Crystal  Symmetry  Case  Theory  Remark  Result  measured
CsLiZnF$_{6}$  P-31c  -  HSE06  -  computed band gap 0.0 eV  -
Co5Ir  P4/mmm  -1.5% biaxial strain in the (001) plane, other dimensions held  PBEsol+DMFT  -  largest screened d-shell local moment in the paramagnetic phase 0.725 Bohr magnetons; maximum short-time (τ = 0) d-shell moment 1.599 Bohr magnetons; quasiparticle mass renormalization 1.968  -
TaCrGe  P-62m  -  HSE06  -  ΔH$_{f}$ 0.0 eV/atom  -
Li$_{2}$Y$_{2}$SiS$_{6}$  Cc  -  SOGGA  doubtful: it includes the strain energy of another functional's geometry  ΔH$_{f}$ -1.4 eV/atom  -
BaZn$_{2}$Si  Cmcm  -  PET-OMat-S (machine-learned potential)  -  softest optical mode frequency at q = 0 (negative if unstable) 53.90 1/cm  -
Pu$_{2}$Rh$_{2}$In  P4/mbm  -  GGA-PBEsol  -  polycrystalline shear wave velocity 1.494 km/s; Debye temperature from elastic constants 184.6 K  -
Hf$_{2}$Ni$_{2}$AlAs  I-42d  +1% uniaxial strain along [001]  HSE06  -  computed band gap 0.7 eV  -
Ge$_{2}$Si$_{7}$C  Imm2  -  MACE-MPA-0 (machine-learned potential)  -  bulk modulus B 86 GPa  -
RbPbBi  P6$_{3}$mc  on the lattice of RbSnBi  N12  -  elastic tensor component C$_{44}$ 11.05 GPa; isotropic Poisson ratio (VRH) 0.284; v$_{L}$ (polycrystal) 2.208 km/s; polycrystalline shear wave velocity 1.213 km/s; Debye temperature from elastic constants 116.4 K  -
Al$_{7}$P$_{2}$As$_{3}$Bi$_{2}$  R3m  -0.8% biaxial strain in the (0001) plane  r²SCAN  -  cell parameter a 4.063 Å; lattice parameter c 71.00 Å; crystallographic density D$_{x}$ 4.384 g/cm3; avg. NN distance r$_{NN}$ 2.467 Å; shortest P nearest-neighbour distance 2.364 Å; longest P bond length in the first coordination shell 2.449 Å  -
MnW$_{3}$Co$_{8}$  P-4m2  -  r²SCAN  -  ΔH$_{f}$ 0.1 eV/atom  -
ErP  P6$_{3}$/mmc  -  GGA-PBEsol  doubtful  max. atomic spin moment m$_{s}$ 2.700 Bohr magnetons  ErP (Fm-3m): ordered moment = 5.7 μB (for Er, at a low temperature, by neutron diffraction)
wurtzite CdS  -  +1% biaxial strain in the (10-10) plane  GGA-PBEsol  -  cell volume per atom 25 Å³/atom  unstrained CdS (P63mc): volume = 25.12 Å³/atom (diffraction)
TaNbInB  P-3m1  on the lattice of TaNbInC  GGA-PBEsol  -  electronic DOS in a window of about ±0.2 eV centered on the Fermi energy 0.227 states/eV per atom; modulus of rigidity (Hill average) 111.7 GPa; E$_{VRH}$ 282.2 GPa; elastic tensor component C$_{11}$ 335.8 GPa; elastic tensor component C$_{12}$ 136.4 GPa; elastic tensor component C$_{13}$ 128.9 GPa  -
CaSbO$_{3}$  R-3  -  HSE06  -  cell volume per atom 14 Å³/atom  -
CoMo2Si2  C2/m  -  PET-OMat-S (machine-learned potential)  -  ΔH$_{f}$ -0.3 eV/atom  -
V$_{3}$MnGa$_{2}$C$_{2}$  P3m1  -  r²SCAN  -  net magnetic moment μ 0.3 μB/atom  -
Ta$_{5}$Mo  P-3m1  -  HSE06  -  electronic DOS in a window of about ±0.2 eV centered on the Fermi energy 0.751 states/eV per atom  -
Ni$_{3}$PtAu$_{2}$Cu$_{9}$  Cm  -  PET-OMat-S (machine-learned potential)  -  softest optical mode frequency at q = 0 (negative if unstable) 54.33 1/cm  -
SrPtPb  P6$_{3}$/mmc  -  GGA-PBEsol  doubtful: it relaxed to a cell whose proportions differ from the given one's by over 8%  ΔH$_{f}$ -0.6 eV/atom  -
ZrNbN  P4/nmm  -  GGA-PBEsol  without LO-TO splitting  highest phonon wavenumber at q = 0 (without LO–TO splitting) 550 1/cm  -
RhBiSe  P2$_{1}$3  at 1.5 GPa  GGA-PBEsol  -  cell volume per atom 20 Å³/atom  -
Hf$_{5}$FeAg$_{4}$  P4/mmm  -  HSE06  doubtful: the cell isn't fully relaxed  electronic DOS in a window of about ±0.2 eV centered on the Fermi energy 0.671 states/eV per atom; spin polarization ratio near the Fermi energy 5.65 %; max. atomic spin moment m$_{s}$ 2.219 Bohr magnetons  -
K2Se5  C2/m  at 4 GPa  HSE06  -  computed lowest direct band-gap energy E$_{dir}$ 1.666 eV; hole eff. mass (directional harmonic avg.) 0.363 m₀  -
Sc3VRu4  R-3m  +0.75% biaxial strain in the (0001) plane  r²SCAN  -  strain perpendicular to the (0001) plane -0.740 %  -
Mn$_{5}$Fe  Cm  -0.8% biaxial strain in the (100) plane  PET-OMat-S (machine-learned potential)  -  ΔE vs. the undeformed cell 1.729 meV per atom; average of the two in-plane principal stresses (tension taken as positive) -3.216 GPa  -
Ag$_{2}$CoSiTe$_{4}$  I-42m  +1.6% biaxial strain in the (001) plane  mBEEF  -  net magnetic moment μ 0.4 μB/atom  -
Mg3Ag2P2S  P4/mmm  at 4 GPa  r²SCAN  -  electronic DOS in a window of about ±0.2 eV centered on the Fermi energy 0.356 states/eV per atom  -
FrAg$_{2}$CuSe$_{2}$  C2/m  -  GGA-PBEsol  doubtful  CBM effective mass 0.45 m₀  -
Mo$_{2}$NiPt  Pmm2  at 4 GPa  HSE06  -  electronic DOS in a window of about ±0.2 eV centered on the Fermi energy 0.506 states/eV per atom; mean Fermi speed 5.038 10⁵ m/s  -
ZrV2N  P4/nmm  -  GGA-PBEsol  -  electronic DOS in a window of about ±0.2 eV centered on the Fermi energy 0.795 states/eV per atom; modulus of rigidity (Hill average) 73.14 GPa; E$_{VRH}$ 197.6 GPa; elastic tensor component C$_{11}$ 360.9 GPa; elastic tensor component C$_{12}$ 194.6 GPa; elastic tensor component C$_{13}$ 127.5 GPa  -
LaCuGe  P-6m2  +1.5% biaxial strain in the (0001) plane  r²SCAN  -  softest optical mode frequency at q = 0 (negative if unstable) 104.8 1/cm  -